First-principles data

[DFT (LDA)] titanium dioxide(B) (space group C2/m), (100) facet, 11.6 Å film (remark: doubtful: it includes the strain energy of another functional's geometry): surface energy = 1.80 J/m2 [observed: TiO2 (rutile, P42/mnm): mean surface energy = 2.2 J/m² (surface enthalpy)]
[DFT-PBE] As1 Ga1 In2 P2 (space group I-4m2): volume = 25.5 Å³/atom
[PET-MAD-S 1.6+D3(BJ) (machine-learned potential)] Al1 As1 Ga2 Sb2 (space group Imm2): bulk modulus = 58 GPa
[DFT-PBE] AuCu5 (space group P2/m), (001) surface, 19.3 Å film: surface energy = 1.42 J/m2
[DFT-PBE] L12-ordered Fe3Pt(111) surface, 4.2 Å film: magnetic moment = 2.22 μB/atom
[PBE+D4] Ga1 In1 Se3 (space group R3m), 2D sheet, 1 layer: hole mass (harmonic mean over directions) = 0.557 m_e
[r2SCAN+D4] lithium cuprate (Li2CuO2) (space group Immm): largest spin moment on one atom = 0.597 μB [observed: ordered moment = 0.963 μB (orthorhombic Immm, single crystal, for Cu, 2 K, single-crystal neutron diffraction)]
[DFT-r2SCAN] perovskite BaZrS3 (space group Pnma): lattice constant a = 7.130 Å, lattice constant b = 10.03 Å, lattice constant c = 7.034 Å [observed: a = 7.061, b = 9.977, c = 7.014 Å (powder XRD, on the paper's own axes)]
[PBEsol+D3(BJ)] Al1 As2 Ga2 P1(010) surface (space group Imm2), 18.0 Å film: surface energy = 0.96 J/m2
[DFT-PBEsol] ordered Al0.75Ga0.25As0.75Sb0.25 (space group Pm): volume = 24.3 Å³/atom
[DFT-PBEsol] scandium oxysulfide (Sc2O2S) (space group P6_3/mmc), Sn_Sc defect, 1 in 12: lattice constant a = 3.532 Å, lattice constant c = 12.51 Å, mean distance from the doped site to its 4 nearest neighbours = 2.239 Å, change in volume per atom = 1.687 %
[PET-OMat-S (machine-learned potential)] ZrCl3 (space group P63/mcm), neutral Zr vacancy, 24-atom cell, Zr-rich (remark: doubtful: it includes the strain energy of another functional's geometry): formation energy = 0.87 eV
[DFT-PBE] In3 La1(111) surface (space group Pm-3m), 5.5 Å film: surface energy = 0.69 J/m2
[DFT-PBEsol] In1 Sc2 (space group P6_3/mmc): formation energy = -0.44 eV/atom
[PBEsol0] Gd3 La1 O6 (space group Pm): computed widest gap near the Fermi level = 5.943 eV, computed gap between filled and empty levels = 5.943 eV, largest spin moment on one atom = 6.860 μB
[DFT-PBE] C40 TaSi2 (space group P6222), (0001) surface, 6.6 Å film: density of states within about 0.2 eV of the Fermi level = 0.863 states/eV per atom